{"formula": "La15Ni8O32", "sg": "Cm", "xc": "r²SCAN+U", "remark": "the magnetic order is undecided", "highest magnetic moment on any atom [μ_B]": 1.50, "magnetic polarization J [T]": 0.20, "absolute value of the spin polarization at EF [%]": 100, "FM stabilisation energy against the most favourable competing order [meV per magnetic atom]": 0.0}
{"formula": "Bi8Ge7MoTe20", "sg": "Cm", "xc": "r²SCAN+rVV10", "remark": "the magnetic order is undecided", "highest magnetic moment on any atom [μ_B]": 2.30, "magnetic polarization J [T]": 0.04, "absolute value of the spin polarization at EF [%]": 41, "FM stabilisation energy against the most favourable competing order [meV per magnetic atom]": 2}
{"formula": "Ba7Ir6O19", "sg": "C2/m", "xc": "r2SCAN", "highest magnetic moment on any atom [μ_B]": 0.28, "magnetic polarization J [T]": 0.00, "FM stabilisation energy against the most favourable competing order [meV per magnetic atom]": -7}
{"formula": "FeVO4", "sg": "C2/m", "xc": "r²SCAN+U", "highest magnetic moment on any atom [μ_B]": 3.95, "magnetic polarization J [T]": 0.00, "FM stabilisation energy against the most favourable competing order [meV per magnetic atom]": -13, "lab value": "FeVO4 (P-1): ordered moment = 4.51 μB (for Fe, the largest of three sites, along the ellipse's major axis, at 2 K, by neutron diffraction)"}
{"formula": "TaFeSi2", "sg": "Immm", "xc": "r2SCAN", "highest magnetic moment on any atom [μ_B]": 1.18, "magnetic polarization J [T]": 0.00, "absolute value of the spin polarization at EF [%]": 0.00, "FM stabilisation energy against the most favourable competing order [meV per magnetic atom]": -33}
{"formula": "MnZrO3", "sg": "R-3", "xc": "r²SCAN+U", "highest magnetic moment on any atom [μ_B]": 4.23, "magnetic polarization J [T]": 0.00, "FM stabilisation energy against the most favourable competing order [meV per magnetic atom]": -11}
{"formula": "BaCuSi2O6", "sg": "I4/mmm", "xc": "r2SCAN", "highest magnetic moment on any atom [μ_B]": 0.67, "magnetic polarization J [T]": 0.00, "FM stabilisation energy against the most favourable competing order [meV per magnetic atom]": -7}
{"formula": "Ba7In3O2", "sg": "I4/mmm", "xc": "r2SCAN", "highest magnetic moment on any atom [μ_B]": 0.58, "magnetic polarization J [T]": 0.00, "absolute value of the spin polarization at EF [%]": 0.00, "FM stabilisation energy against the most favourable competing order [meV per magnetic atom]": -7}
{"formula": "Ag16Cu8PtO4(PO4)7", "sg": "P1", "xc": "r2SCAN", "remark": "the magnetic order is undecided", "highest magnetic moment on any atom [μ_B]": 0.42, "magnetic polarization J [T]": 0.01, "FM stabilisation energy against the most favourable competing order [meV per magnetic atom]": 0.0}
{"formula": "Co4Al5Si", "sg": "P3m1", "xc": "r2SCAN", "remark": "the magnetic order is undecided", "highest magnetic moment on any atom [μ_B]": 0.39, "magnetic polarization J [T]": 0.10, "absolute value of the spin polarization at EF [%]": 24, "FM stabilisation energy against the most favourable competing order [meV per magnetic atom]": 1}
{"formula": "double perovskite Ba2MnMoO6", "xc": "HSE06", "highest magnetic moment on any atom [μ_B]": 4.23, "magnetic polarization J [T]": 0.00, "FM stabilisation energy against the most favourable competing order [meV per magnetic atom]": -11, "lab value": "ordered moment = 3.87 μB (for Mn, 1.5 K, neutron powder diffraction)"}
{"formula": "CoRu3In", "sg": "Cm", "xc": "r2SCAN", "highest magnetic moment on any atom [μ_B]": 1.66, "magnetic polarization J [T]": 0.00, "absolute value of the spin polarization at EF [%]": 0.00, "FM stabilisation energy against the most favourable competing order [meV per magnetic atom]": -19}